DFT results

## zinc-blende aluminum monophosphide, (110)-plane biaxial strain: +2.4%, cell clamped out of plane
GFN1-xTB (tight binding) results
softest optical mode frequency at q = 0 (negative if unstable): 331.3 1/cm

## Cs2TlBiBr6 [Fm-3m], +1.5% biaxial strain in the (001) plane
DFT (PBE) results
calculated E_gap: 1.78 eV

## YAl3In2N6 [P3m1]
DFT (PBE) results
cell volume per atom: 11.0 Å^3/atom

## HfV₂O₆ (hafnium vanadium oxide) [No. 21], ↑↓↑↓ spin stacking of (110) planes
DFT (PBE) results
theoretical density: 3.363 g/cc
average nearest-neighbor distance: 1.797 Å

## intermetallic CaTbFe [No. 62]
DFT (PBE) results
a-axis lattice constant: 5.802 Å
lattice parameter b: 3.717 Å
lattice parameter c: 15.12 Å

## LiMoP₂O₈ [No. 14]
DFT (PBE) results
remark: doubtful: the gap is so narrow that the bands may be inverted
electron effective mass m*: 2.06 m_e

## diamond cubic elemental tin, 2 GPa
DFT (PBE) results
cell volume per atom: 35.1 Å^3/atom
experiment: Sn (Fd-3m) at ambient pressure: volume = 34.19 Å³/atom (diffraction)

## Co₂PBr [No. 187], -0.5% biaxial strain parallel to (0001)
DFT (PBEsol) results
cell volume per atom: 13.8 Å^3/atom

## rock-salt GaAs [Fm-3m]
DFT (PBEsol) results
B0: 85 GPa
experiment: GaAs (cubic, F-43m): bulk modulus = 75 GPa

## inverse spinel Cd2SnO4 [Imma]
DFT (PBE) results
transverse wave speed cT in a polycrystalline solid: 2.424 km/s
Debye temperature from elastic wave velocities: 331.4 K

## SbVC₂, 2D sheet
DFT (PBEsol) results
remark: doubtful
electron affinity χ: 5.32 eV

## titanium orthosilicate [No. 65], +1% biaxial strain parallel to (001)
DFT-LDA results
directional harmonic mean hole mass ⟨1/mh*⟩⁻¹: 1.812 m_e
E_strained − E_unstrained: 2.686 meV per atom
mean biaxial stress (tension positive): 4.749 GPa

## Na₂BiAsSnS₆ [No. 143]
MACE-MPA-0 (machine-learned potential) results
B0: 27 GPa

## Pb₂SeTe [No. 123], +1.5% strain along the [110] axis, no transverse cell relaxation
PET-OMAD-S (machine-learned potential) results
remark: without LO-TO splitting
highest phonon wavenumber at q = 0 (without LO–TO splitting): 82 1/cm

## InGa3Se4 [P3m1]
PBE+D3(BJ) results
calculated lowest direct band-gap energy E_dir: 0.559 eV

## SrSiSb [R3]
PBE+SOC results
remark: doubtful: it includes the strain energy of another functional's geometry
formation energy from the elements: -0.39 eV atom⁻¹